First-principles data

With PET-MAD-S 1.6 (machine-learned potential), we obtain for NaSnF2Cl in P21/m a bulk modulus B0 of 28 GPa.
With HSE06+D3, we obtain for SeF6 in Im-3m (at 6 GPa) an a-axis length of 5.616 Å, a mass per unit volume of 3.619 g cm⁻³, a nearest-neighbor distance averaged over all atoms of 1.684 Å and a mean Se-site bond distance (CN = 6) of 1.684 Å.
Calculations on Zr3TaGa2 in P-3m1 (at the lattice parameters of Zr3TaSn2) with DFT (PBEsol) yield an average DOS within approximately ±0.2 eV of the Fermi level of 0.907 states/eV per atom.
With DFT (r2SCAN), we obtain for Ti2PdNi3Al2 in P3m1 (-2% strain applied along the [1-100] axis) a mean atomic volume of 13.7 Å^3/atom.
With r²SCAN+SOC, we obtain for VRh8 in I4/mmm an average DOS within approximately ±0.2 eV of the Fermi level of 1.026 states/eV per atom.
Calculations on tellurium in Pm-3m with DFT (PBEsol) yield a mean atomic volume of 31.3 Å^3/atom. In experiments on Te (P3121), the volume is 33.94 Å³/atom (diffraction).
With DD-RSH-CAM, we obtain for CsMnCl3 in Pm-3m a calculated band gap Eg of 6.72 eV.
Calculations on Pb2SnTiO6 in P4mm with DFT (LDA) (remark: doubtful: it includes the strain energy of another functional's geometry) yield a relative energy E_rel (reference: Fm-3m structure) of -16.02 meV/atom.